Computed values

Within vdW-DF-cx, FeCrGe (iron chromium germanide) [#194] is found to have a density of states within about 0.2 eV of the Fermi level of 0.819 states/eV per atom, a spin polarisation near the Fermi level of 21.97 % and a largest spin moment on one atom of 2.065 μB.
Within PBE+U, HfWO$_5$ (hafnium tungsten oxide) [#26] (remark: doubtful) is found to have a hole mass (harmonic mean over directions) of 3.531 m_e.
Within DFT-PBEsol, ZrNb7N8 [Pmmm] is found to have a formation energy of -1.31 eV/atom.
Al12 As8 P1 Sb3 [#8] ((001) in-plane biaxial strain of +1%) was studied in PBE0@PBE, where its computed band gap equals 2.62 eV.
Within DFT-PBE, a sheet of SnI2 is found to have a lattice constant a of 4.574 Å, a mean distance to the nearest neighbour of 3.222 Å and a height between the outermost atoms of 3.691 Å.
Ge2 Nb1 Si4 Ta2 [#5] was studied in MACE-MPA-0 (machine-learned potential), where its bulk modulus equals 221 GPa.
Within DFT-PBE, ZnTe (zinc telluride) is found to have a volume of 29.9 Å³/atom. Experiment gives ZnTe (F-43m) a volume of 28.08 Å³/atom (diffraction).
Within PET-OMAD-S (machine-learned potential), C1 Mo2 N2 Nb1 [#187] (remark: without LO-TO splitting) is found to have a highest zone-center phonon frequency of 662 cm-1.
ordered In$_{0.5}$Ga$_{0.5}$Sb [#156] was studied in DFT (LDA) (remark: doubtful), where its shear modulus (Hill average) equals 26.56 GPa, its Young's modulus (Hill average) equals 67.65 GPa, its elastic constant C11 equals 87.18 GPa, its elastic constant C12 equals 33.60 GPa, its elastic constant C13 equals 25.03 GPa and its elastic constant C33 equals 106.7 GPa.
Within rev-vdW-DF2, InLiO (indium lithium oxide) [#12] is found to have a computed band gap of 0.00 eV.
Within PBE+U, NaTl$_2$MnF$_6$ (sodium thallium manganese fluoride) [#139] is found to have a lattice constant a of 5.999 Å and a lattice constant c of 8.957 Å.
Within MACE-MPA-0 (machine-learned potential), Fe$_2$Co$_2$N (iron cobalt nitride) [#123] is found to have a bulk modulus of 211 GPa.
Within DFT-PBE, Cu$_2$Sc$_3$GaO$_8$ (copper scandium gallium oxide) [#166] ((11$\bar{2}$0) in-plane biaxial strain of -1.5%) is found to have a largest spin moment on one atom of 0.594 μB, an energy relative to the unstrained cell of 3.093 meV/atom and a mean in-plane stress, positive in tension of -2.927 GPa.
Within DFT-PBEsol, a free-standing 2D crystal of SnPbSe$_2$ (tin lead selenide) (remark: doubtful) is found to have an ionization energy of 4.17 eV.
B2 In1 P3 [#156] (pressure: 8 GPa) was studied in DFT-PBE, where its density equals 4.431 g/cm³, its mean distance to the nearest neighbour equals 2.028 Å and its mean distance from the B site to its 4 nearest neighbours equals 1.911 Å.
Ag2Ni3SbO8 [R-3m] was studied in DFT-PBEsol, where its volume equals 11.3 Å³/atom.